Formula, Space group, Case, Method, Remark, Result, expt.
MoWS4, -, "nanosheet, biaxially strained in plane by +2.25%", Stillinger-Weber (force field), -, energy difference ΔE with respect to the unstrained lattice 12.20 meV/atom; mean in-plane 2D stress (positive = tensile) 2.910 N/m, -
B2 FeCo, "Pm-3m, no. 221", [110] axis strained uniaxially by -3%, MEAM (force field), -, energy difference ΔE with respect to the unstrained lattice 6.185 meV/atom; uniaxial stress (tension positive) -5.214 GPa, -
Sn2HfN4, "Pm, no. 6", -, GGA-PBE, -, CBM effective mass 0.23 mₑ, -
GeSi3O8, P3, "+1.6% uniaxial strain along [0001], other dimensions held", HSE06+D3(BJ), -, calculated band gap 6.5 eV, -
1T-hafnium disulfide, -, -, LDA, -, G_VRH 33.01 GPa; Hill Young's modulus EH 79.43 GPa; elastic tensor component C11 159.3 GPa; elastic tensor component C12 31.34 GPa; elastic tensor component C13 9.40 GPa, -
TiSiC2, P63mc, -1.6% biaxial strain in the (11-20) plane, GGA-PBE, doubtful, "orientationally averaged electronic relative permittivity εr,∞ 12.70; long-wavelength index of refraction (isotropic average) 3.563", -
AlInZnO4, "R3m, no. 160", -, PBEsol+U, without LO-TO splitting, highest Γ-point phonon frequency 677 cm^-1, -
AgZrGe, "I4/mmm, no. 139", [110] axis strained uniaxially by -0.5%, GGA-PBEsol, -, electronic DOS in a window of about ±0.2 eV centered on the Fermi energy 0.284 states/eV per atom; energy difference ΔE with respect to the unstrained lattice 0.431 meV/atom; uniaxial stress (tension positive) -1.395 GPa, -
Ga4TeSeS2, -, nanosheet, GLLB-SC, -, CBM effective mass 0.24 mₑ, -
manganese telluride, "Cmc2_1, no. 36", -, PET-OMat-S (machine-learned potential), doubtful, cell volume per atom 32 A^3/atom, MnTe (P63/mmc): volume = 26.62 Å³/atom (diffraction)
MnP-type palladium monogermanide, -, [001] axis strained uniaxially by -2.25%, GGA-PBE, -, lattice parameter a 5.855 Å; length of lattice vector b 3.637 Å; length of lattice vector c 6.204 Å; crystal density 9.001 g/cm^3; mean nearest-neighbour (NN) spacing 2.518 Å; minimum first-shell distance around Ge 2.518 Å, "PdGe (Pnma): a = 5.8, b = 3.5 Å (powder, X-ray diffraction, on the paper's own axes)"
4H-SiC, P63mc, started as P63mc (form 1), MACE-MPA-0 (machine-learned potential), -, formation energy from the elements -0.3 eV/atom, formation enthalpy = -66.6 kJ/mol (4H)
CuK4As2, "R-3m, no. 166", -, PET-OMat-S (machine-learned potential), -, G_VRH 7.62 GPa; Hill Young's modulus EH 19.63 GPa; elastic tensor component C11 26.58 GPa; elastic tensor component C12 10.22 GPa; elastic tensor component C13 7.47 GPa; elastic tensor component C33 36.13 GPa, -
NbScMg2O6, "P4/mmm, no. 123", -, GGA-PBE, -, formation energy from the elements -2.4 eV/atom, -
beta-Ge3N4, P63/m, -, GGA-PBE, -, "lowest q = 0 optical phonon frequency ν_opt (minus sign if imaginary) 105.3 cm^-1; orientationally averaged electronic relative permittivity εr,∞ 5.259; long-wavelength index of refraction (isotropic average) 2.293", Ge3N4 (Fd-3m): refractive index = 2.4 (Brillouin scattering combined with laser ultrasonics)
PdCo2Mn, "P4mm, no. 99", -, LDA, doubtful: it relaxed to a cell whose proportions differ from the given one's by over 8%, net magnetization 0.5 μB per atom, -
PdPtAsI, -, "sheet, +2% biaxial strain in its plane", GGA-PBE, -, electronic DOS in a window of about ±0.2 eV centered on the Fermi energy 0.362 states/eV per atom, -
PbBeSSe, "P3m1, no. 156", -, TPSS, -, CBM effective mass 0.44 mₑ, -
platinum diselenide, -, nanosheet, RPBE, -, ionization potential 5.6 eV, -
Bi2Sn6AuPt, "C2, no. 5", -, MACE-MPA-0 (machine-learned potential), without LO-TO splitting, highest Γ-point phonon frequency 123 cm^-1, -
Ag3Au, "Cmmm, no. 65", [001] axis strained uniaxially by +3%, LDA, -, electronic DOS in a window of about ±0.2 eV centered on the Fermi energy 0.283 states/eV per atom, -
Si5GeN8, "Cc, no. 9", +1% (001) biaxial strain, CHGNet 0.3.0 (machine-learned potential), -, energy difference ΔE with respect to the unstrained lattice 2.158 meV/atom; direction-averaged in-plane stress σip (positive for tension) 3.111 GPa, -
Ga3In2AsN6, "P3m1, no. 156", -, GGA-PBEsol, -, cell volume per atom 13 A^3/atom, -
CuAl, "P6_3/mmc, no. 194", -, GGA-PBE, -, electronic DOS in a window of about ±0.2 eV centered on the Fermi energy 0.244 states/eV per atom; mean Fermi velocity ⟨vF⟩ 8.808 10⁵ m/s; direction-averaged Drude plasma frequency 6.437 eV; Drude plasma frequency for light polarized in the basal plane 6.373 eV; Drude ħω_p (c-axis component) 6.563 eV; (ρλ)_avg over directions 11.57 10⁻¹⁶ Ω m², -